Simulation summary

1. MnAl2O4 spinel in Fd-3m: r2SCAN+rVV10 (remark: in its own antiferromagnetic order) magnetization M 0.0 μB per atom
2. BaMn2As2 in I4/mmm: vdW-DF3-opt2 (remark: in its own antiferromagnetic order) magnetization M 0.0 μB per atom
3. orthorhombic CaTaO$_{2}$N (calcium tantalum oxynitride) in No. 26: HSE06+D3 ΔE$_{f}$ -2.6 eV atom⁻¹
4. CsCl-type cesium bromide: RPBE ε(0) 16; vs experiment: static permittivity = 6.67
5. KV4O10 in Cmcm: B3LYP atomic volume 14 Å^3/atom; vs experiment: volume = 13.26 Å³/atom (diffraction)
6. beta-sodium ferrite: PBEsol (remark: in its own antiferromagnetic order) magnetization M 0.0 μB per atom; vs experiment: NaFeO2 (R-3m): saturation moment per atom = 1.25 μB (in a saturating field, pulsed-field magnetization to 25 T)
7. diamond cubic silicon: PBE+D3 bulk elastic modulus 92 GPa; vs experiment: bulk modulus = 97.88 GPa (diamond)
8. cubic BN (boron nitride) in No. 216: vdW-DF3-opt2 zone-center TO phonon frequency 1035 cm^-1; vs experiment: zone-centre TO phonon = 1055 cm⁻¹ (cubic, polycrystal, Raman scattering)
9. sphene (calcium titanium silicate) in No. 15: r2SCAN atomic volume 12 Å^3/atom; vs experiment: volume = 11.45 Å³/atom (diffraction)
10. trigonal tellurium in No. 152: vdW-DF3-opt2 a 4.373 Å, lattice parameter c 6.002 Å; vs experiment: a = 4.45 Å (hex)
11. InVO4 in Cmcm: r2SCAN atomic volume 14 Å^3/atom; vs experiment: volume = 13.53 Å³/atom (diffraction)
12. zinc-blende cadmium telluride: SCAN ΔE$_{f}$ -0.5 eV atom⁻¹; vs experiment: formation enthalpy = -102 kJ/mol (293 K)